Crystal & Space group & System & Functional & Result & experiment \\
\hline
rhombohedral TaNb$_{2}$Co$_{8}$Al & R3m & spins alternating (11-20) planes & GGA-PBEsol & average volume per atom 12.0 Å³/atom & - \\
tetragonal CrPt$_{3}$ & I4/mmm & spins up-up-down-down & PBEsol+SOC & net spin moment 0.00 Bohr magnetons per atom & CrPt3 (Pm-3m): net moment = 0.63 μB/atom (from the magnetisation, on an annealed alloy) \\
tetragonal Cu$_{3}$Ag & I4/mmm & - & mBEEF & average volume per atom 12.9 Å³/atom & - \\
U3O8 & Cmcm & - & GGA-PBEsol & average volume per atom 15.0 Å³/atom & volume = 15.27 Å³/atom (diffraction) \\